DFT results

| Crystal | Space group | System | observed | Method | Remark | Result |
|---|---|---|---|---|---|---|
| VP2S6 | #146 | - | - | r²SCAN+D3(BJ) | - | net moment 0.11 μB/atom |
| C20H12Cl2N4O4 | Cc | - | - | PBEsol0 | - | computed band gap 3.07 eV |
| Hf3SSe2Te3 | #156 | (0001) plane strained biaxially by +1.6% | - | OFR2 | - | density of states within about 0.2 eV of the Fermi level 0.173 states/eV per atom |
| TlTaF8 | Amm2 | - | - | evGW0@r²SCAN | - | computed smallest direct gap 5.496 eV; median energy of the optical transitions 13.93 eV |
| ordered Mg0.5Cd0.5BeSe2 | #156 | - | - | GGA-PBEsol | - | energy of formation -0.74 eV/atom |
| Si5C3Ge2 | #156 | - | - | PET-MAD-S 1.6 (machine-learned potential) | without LO-TO splitting | top optical phonon 811 cm-1 |
| AuGa | P21/m | - | - | GGA-PBEsol | - | mean distance from the Ga site to its 7 nearest neighbours 2.730 Å |
| FeB | #187 | uniaxial strain ε = +1.5% along [1-100] | unstrained FeB (Pnma): volume = 8.23 Å³/atom (300 K, diffraction) | r²SCAN | - | volume 8.1 Å³/atom |
| CsCuCoS2 | #119 | uniaxial strain ε = +3% along [001] | - | MACE-MPA-0 (machine-learned potential) | - | energy relative to the unstrained cell 2.620 meV/atom; uniaxial stress, positive in tension 1.299 GPa |
| ordered Hf0.8Zr0.2S1.8Te0.2 | #156 | - | - | r²SCAN+D3(BJ) | doubtful: it includes the strain energy of another functional's geometry | energy of formation -1.79 eV/atom |
| Zr3S4Te2 | #156 | - | - | LDA | - | density of states within about 0.2 eV of the Fermi level 0.274 states/eV per atom |
| NaGeBiTe3 | #156 | uniaxial strain ε = +2% along [0001] | - | rMGGAC | - | computed smallest direct gap 1.731 eV |
| BiO2 | #15 | (001) plane strained biaxially by +2% | - | r²SCAN | - | mean electron mass 0.69 m_e |
| C14H18Br2N2Pd | #2 | at a pressure of 6 GPa | - | GLLB-SC | doubtful | mean electron mass 4.43 m_e |
| Ti2Co2Cu2GaAl | P-4m2 | - | - | GGA-PBEsol | - | density of states within about 0.2 eV of the Fermi level 0.900 states/eV per atom |
| ordered Ba0.5Sr0.5AsO3 | #8 | - | - | r²SCAN | - | hole mass (harmonic mean over directions) 0.932 m_e; median energy of the optical transitions 7.989 eV |